Computed values

At the LAK level, a neutral P vacancy defect (Vac_P) (site 2 of 6) in Al2GaIn3P6 (Pm, monoclinic) (24 atoms per supercell) shows a calculated gap between filled and empty levels of 0.000 eV.
At the SCAN level, a sheet of InSbSe3 (Cmc2_1, orthorhombic) (1 layer thick) shows a hole mass (harmonic mean over directions) of 0.324 m_e.
At the LDA level, Zn substituting for Si in HfCu2Si2 (I4/mmm) (1 in 10) (remark: doubtful: it includes the strain energy of another functional's geometry) shows a substitution energy of 0.0 eV.
According to MACE-MPA-0+D3(BJ) (machine-learned potential), a neutral Cu interstitial in Ga8Te3Se5 (Pm) (32-atom cell, from the pure elements) has a formation energy of 0.9 eV.
According to r2SCAN, Mg substituting for Sb in BiSbAs2 (R3m) (1 in 7) (remark: doubtful: it includes the strain energy of another functional's geometry) has a substitution energy of -0.8 eV.
According to DSH, As substituting for O (As_O) (3-fold site) in orthorhombic InLaO3 (1/24 substitution) has a calculated gap between filled and empty levels of 2.148 eV, a net spin moment of the cell of 1 μB and a largest spin moment on one atom of 0.437 μB.
According to HSE06, the (010) surface plane of Ta2Se3 (P2_1/m, monoclinic) (film thickness 8.4 Å) (remark: doubtful: it includes the strain energy of another functional's geometry) has a surface energy of 0.9 J/m².
At the PET-OMat-S (machine-learned potential) level, InCoIrSc (F-43m, cubic) (remark: without LO-TO splitting) shows a highest zone-center phonon frequency of 240 cm⁻¹.
At the HSE06 level, the (100) surface plane of AlAsO4 (Cmmm, orthorhombic) (film thickness 6.0 Å) shows an electron affinity of 8.2 eV.
According to SCAN+rVV10, a neutral C-on-S antisite defect (C_S) (next to 6 Ti) in Ti3ZrC2S2 (P3m1, trigonal) (supercell size: 32 atoms, reference: pure elements) (remark: doubtful: it includes the strain energy of another functional's geometry) has a formation energy of 3.6 eV.
At the PBEsol level, Li2GeS3 (Imm2, orthorhombic) shows an onset of strong absorption (10 per μm) of 3.324 eV, a reflectance at 589 nm of 19.69 %, a refractive index at 589 nm of 2.590, an extinction coefficient at 589 nm of 0.114, a refractive index at 193 nm of 2.307 and an extinction coefficient at 193 nm of 1.714.
At the PBEsol level, Y3GdC8 (Immm, orthorhombic) shows a density of 5.299 g/cm³, a mean distance to the nearest neighbour of 1.678 Å, a lattice constant a of 5.140 Å, a lattice constant b of 6.166 Å, a lattice constant c of 10.28 Å and a mean distance from Y to its 10 nearest neighbours of 2.606 Å.
At the PBEsol level, Sn5CdS6 (C2/m, monoclinic) shows a formation energy of -0.5 eV per atom.
At the PBEsol level, Ti substituting for Mn (Ti_Mn) in MnLi2F5 (C2/c, monoclinic) (1/4 substitution) (remark: doubtful: the moment doesn't fit the electron count, so bands are partly filled on this k-mesh) shows a net spin moment of the cell of 4.595 μB and a largest spin moment on one atom of 3.489 μB.
According to r2SCAN, the (110) surface of La2ScAg (P4mm) (5.0 Å film) has a density of states within about 0.2 eV of the Fermi level of 1.202 states/eV per atom.
At the HSE06 level, a neutral O vacancy (5-fold site) in Ca5Bi3O12 (P-62m) (40-atom cell) shows a density of states within about 0.4 eV of the Fermi level of 0.028 states/eV per atom.
At the rVV10 level, neutral H in an interstitial position (H_i) in Zr3SeTe5 (P3m1, trigonal) (supercell size: 36 atoms, reference: pure elements) shows a formation energy of 0.7 eV.
At the optB88-vdW level, the (100) surface plane of VNbB (I4/mmm, tetragonal) (film thickness 4.9 Å) shows a work function of 3.8 eV.
At the PBEsol+D3(BJ) level, a neutral Ag vacancy defect (Vac_Ag) in AgCsSe4 (P2_12_12_1, orthorhombic) (24 atoms per supercell) shows a calculated widest gap near the Fermi level of 1.031 eV and a calculated gap between filled and empty levels of 0.000 eV. Measurements on undoped AgCsSe4 (P212121) find a band gap of 1.63 eV (optical diffuse reflectance).
At the PET-OMAD-S (machine-learned potential) level, Pd4Sr2As3 (I-4m2, tetragonal) shows a volume of 20 Å³ per atom.
At the PBEsol level, P substituting for C (P_C) (site 2 of 3) in W4Ti4C5 (R3m, rhombohedral) (1/10 substitution) shows a density of states within about 0.4 eV of the Fermi level of 0.461 states/eV per atom.
At the HSE06 level, SrSnO3 (Cmcm) shows a calculated widest gap near the Fermi level of 4.131 eV and a calculated gap between filled and empty levels of 4.131 eV. Experiment gives SrSnO3 (Pnma) a band gap of 4.0 eV (approximate value).
According to PBEsol, a neutral Rh vacancy (next to 10 Pt and 2 Rh) in Rh3Pt5 (I4/mmm) (32-atom cell, Rh-rich) has a formation energy of 1.1 eV.
At the HSEsol level, the (100) surface plane of Zn2CdTe3 (Cmc2_1, orthorhombic) (film thickness 13.1 Å) shows an ionization potential of 5.9 eV.